First-principles data

According to r2SCAN meta-GGA, Co₃CrTa₆V₂ in Immm (remark: doubtful) has a mass density of 13.25 g/cc, a mean nearest-neighbour distance of 2.668 Å, a cell length a of 4.374 Å, a cell parameter along the b axis of 6.177 Å, a unit cell dimension c of 13.14 Å and an average distance between Cr and its 8 nearest neighbours of 2.663 Å.
At the GGA-PBEsol level, KLi2BP2 in I4/mmm shows a mass density of 1.742 g/cc, a mean nearest-neighbour distance of 2.262 Å, a cell length a of 4.483 Å, a unit cell dimension c of 11.92 Å and an average distance from the Li site to its 4 nearest neighbors of 2.548 Å.
At the HSE06 hybrid DFT level, BaO₆SbScSr in Cm shows a mass density of 6.037 g/cc, a mean nearest-neighbour distance of 2.137 Å, a cell length a of 9.946 Å, a cell parameter along the b axis of 5.746 Å, a unit cell dimension c of 5.753 Å and a β angle of the conventional unit cell of 125.3 deg.
At the r2SCAN meta-GGA level, ScGaN2 in Pmn21 shows a mass density of 4.609 g/cc, a mean nearest-neighbour distance of 1.990 Å, a cell length a of 3.309 Å, a cell parameter along the b axis of 6.707 Å, a unit cell dimension c of 4.633 Å and an average distance from the Ga site to its 4 nearest neighbors of 1.974 Å.
According to r2SCAN meta-GGA, AlInNi₂Pd₂Ti₂ in P4̄m2 has a mass density of 8.106 g/cc, a mean nearest-neighbour distance of 2.628 Å, a cell length a of 4.286 Å, a unit cell dimension c of 6.333 Å and an average distance from the Ni site to its 13 nearest neighbors of 2.797 Å.
According to r2SCAN meta-GGA, Al₅As₂N₂P in R3m has a mass density of 3.359 g/cc, a mean nearest-neighbour distance of 2.129 Å, a cell length a of 3.617 Å, a unit cell dimension c of 45.00 Å and an average Al-site bond length (first coordination sphere) of 2.214 Å.
According to r2SCAN meta-GGA, AuIn₂Ni in R3m has a mass density of 10.33 g/cc, a mean nearest-neighbour distance of 2.646 Å, a cell length a of 3.317 Å, a unit cell dimension c of 24.57 Å and an average distance from the In site to its 12 nearest neighbors of 3.149 Å.
According to r2SCAN meta-GGA, BaNi₃O₄ in Cmmm has a mass density of 5.357 g/cc, a mean nearest-neighbour distance of 1.973 Å, a cell length a of 5.360 Å, a cell parameter along the b axis of 10.82 Å, a unit cell dimension c of 4.036 Å and an average distance from the Ni site to its 4 nearest neighbors of 1.874 Å.
At the GGA-PBEsol level, In₂Ni in I4/mcm shows a mass density of 8.833 g/cc, a mean nearest-neighbour distance of 2.701 Å, a cell length a of 6.339 Å, a unit cell dimension c of 5.395 Å and an average distance from the Ni site to its 10 nearest neighbors of 2.702 Å.
According to r2SCAN meta-GGA, CaGaGeH in P3m1 has a mass density of 4.353 g/cc, a mean nearest-neighbour distance of 2.077 Å, a cell length a of 4.114 Å, a unit cell dimension c of 4.774 Å and an average Ga-site bond length (first coordination sphere) of 1.721 Å. Experiment gives it a = 4.151, c = 4.8 Å (diffraction).
At the r2SCAN meta-GGA level, Cr₆N₂PdPt in Fm3̄m shows a mass density of 9.657 g/cc, a mean nearest-neighbour distance of 2.061 Å, a cell length a of 7.613 Å, an average distance between Pt and its 12 nearest neighbours of 2.692 Å and an average distance between Pd and its 12 nearest neighbours of 2.692 Å.
According to r2SCAN meta-GGA, MgBeH2F2 in C2 has a mass density of 1.374 g/cc, a mean nearest-neighbour distance of 1.540 Å, an average distance between Be and its 4 nearest neighbours of 1.500 Å and an average distance between Mg and its 4 nearest neighbours of 1.834 Å.
At the r2SCAN meta-GGA level, Mg₂SSe₃Zn₂ in Pmm2 shows a mass density of 3.944 g/cc, a mean nearest-neighbour distance of 2.440 Å, a cell length a of 4.040 Å, a cell parameter along the b axis of 8.121 Å, a unit cell dimension c of 5.754 Å and an average distance between Se and its 4 nearest neighbours of 2.508 Å.
At the r2SCAN meta-GGA level, BeCdMg₂Te₄ in P4̄2m shows a mass density of 4.550 g/cc, a mean nearest-neighbour distance of 2.614 Å, a cell length a of 6.281 Å, a unit cell dimension c of 6.296 Å, an average distance between Cd and its 4 nearest neighbours of 2.831 Å and an average distance between Mg and its 4 nearest neighbours of 2.790 Å.
According to r2SCAN meta-GGA, B₂NP in I4̄2d has a mass density of 3.216 g/cc, a mean nearest-neighbour distance of 1.715 Å, a cell length a of 4.115 Å, a unit cell dimension c of 8.123 Å and an average distance from the N site to its 4 nearest neighbors of 1.644 Å.
At the r2SCAN meta-GGA level, CdHgSe₅Zn₃ in R3m shows a mass density of 5.957 g/cc, a mean nearest-neighbour distance of 2.493 Å, a cell length a of 4.127 Å, a unit cell dimension c of 51.24 Å and an average distance from the Se site to its 4 nearest neighbors of 2.543 Å.
According to r2SCAN meta-GGA, AuPSr₂ in R3̄m has a mass density of 5.307 g/cc, a mean nearest-neighbour distance of 3.096 Å, a cell length a of 4.518 Å, a unit cell dimension c of 21.41 Å and an average distance from the P site to its 6 nearest neighbors of 3.025 Å.
At the rVV10 level, chromium diselenide (CrSe₂) in Cmcm shows a mass density of 5.871 g/cc, a mean nearest-neighbour distance of 2.456 Å and an average distance between Se and its 3 nearest neighbours of 2.456 Å.
At the HSE06 hybrid DFT level, sodium cobalt oxide (NaCoO₂) in P4/nmm (remark: not the ground state) shows a mass density of 3.727 g/cc, a mean nearest-neighbour distance of 1.937 Å, a cell length a of 3.654 Å, a unit cell dimension c of 7.604 Å and an average distance from the Na site to its 5 nearest neighbors of 2.535 Å.
According to r2SCAN meta-GGA, ordered Ta₀.₅Nb₁.₅Ru in Amm2 has a mass density of 11.08 g/cc, a mean nearest-neighbour distance of 2.748 Å, a cell length a of 4.520 Å, a cell parameter along the b axis of 4.522 Å, a unit cell dimension c of 9.701 Å and an average distance between Ta and its 14 nearest neighbours of 2.967 Å.
At the r2SCAN meta-GGA level, C15 LaPt₂ in Fd3̄m shows a mass density of 14.69 g/cc, a mean nearest-neighbour distance of 2.924 Å, a cell length a of 7.821 Å and an average distance from the Pt site to its 6 nearest neighbors of 2.765 Å. Experimentally, it has a = 7.774 Å (diffraction).
According to GGA-PBEsol, ordered Sn₀.₅Ge₀.₅S₂ in P4̄2c has a mass density of 3.572 g/cc, a mean nearest-neighbour distance of 2.261 Å, a unit cell dimension c of 9.374 Å and an average distance from the S site to its 2 nearest neighbors of 2.327 Å.
At the r2SCAN meta-GGA level, Ni₂PdSc₆Zn₃ in Cmmm shows a mass density of 5.480 g/cc, a mean nearest-neighbour distance of 2.781 Å, a cell length a of 4.606 Å, a cell parameter along the b axis of 13.82 Å, a unit cell dimension c of 6.566 Å and an average distance between Ni and its 8 nearest neighbours of 2.772 Å.
At the GGA-PBEsol level, HgS₄Sn₂Zn in C2/m shows a mass density of 6.131 g/cc, a mean nearest-neighbour distance of 2.488 Å, a cell length a of 13.48 Å, a cell parameter along the b axis of 3.927 Å, a unit cell dimension c of 6.509 Å and a β angle of the conventional unit cell of 96.62 deg.
At the r2SCAN meta-GGA level, Cu₃La₆Ni in Amm2 shows a mass density of 6.720 g/cc, a mean nearest-neighbour distance of 3.064 Å, a cell length a of 5.143 Å, a cell parameter along the b axis of 5.145 Å, a unit cell dimension c of 20.22 Å and an average distance between Cu and its 8 nearest neighbours of 3.123 Å.
At the r2SCAN meta-GGA level, NiPdPt₂V₂ in Pmm2 shows a mass density of 13.40 g/cc, a mean nearest-neighbour distance of 2.585 Å, a cell length a of 2.695 Å, a cell parameter along the b axis of 3.685 Å, a unit cell dimension c of 8.196 Å and an average distance between Pt and its 12 nearest neighbours of 2.695 Å.
According to r2SCAN meta-GGA, Na3AgF3Br in Pm-3m has a mass density of 3.834 g/cc, a mean nearest-neighbour distance of 2.571 Å, a cell length a of 5.141 Å and an average distance from the F site to its 6 nearest neighbors of 2.571 Å.
According to GGA-PBEsol, La4Ga2N in I4/mmm has a mass density of 6.263 g/cc, a mean nearest-neighbour distance of 2.660 Å, a cell length a of 5.054 Å, a unit cell dimension c of 14.72 Å and an average La-site bond length (first coordination sphere) of 2.522 Å.
At the GGA-PBEsol level, MoPd₃ in Pmmn shows a mass density of 11.86 g/cc, a mean nearest-neighbour distance of 2.691 Å, a cell length a of 4.511 Å, a cell parameter along the b axis of 5.382 Å, a unit cell dimension c of 4.788 Å and an average distance from the Pd site to its 12 nearest neighbors of 2.741 Å.
At the r2SCAN meta-GGA level, AuNbTa₂ in P4/mmm shows a mass density of 15.24 g/cc, a mean nearest-neighbour distance of 2.832 Å, a cell length a of 3.372 Å, a unit cell dimension c of 6.243 Å and an average distance from the Ta site to its 14 nearest neighbors of 3.038 Å.
At the GGA-PBEsol level, Sr2BaAl in P4mm shows a mass density of 3.338 g/cc, a mean nearest-neighbour distance of 3.571 Å, a cell length a of 4.058 Å, a unit cell dimension c of 10.26 Å and an average distance from the Ba site to its 13 nearest neighbors of 3.978 Å.
According to r²SCAN+D3(BJ), HfSnZrSe5Te in Cm has a mass density of 6.197 g/cc, a mean nearest-neighbour distance of 2.703 Å, a cell length a of 14.38 Å, a cell parameter along the b axis of 3.818 Å, a unit cell dimension c of 9.267 Å and a β angle of the conventional unit cell of 106.4 deg.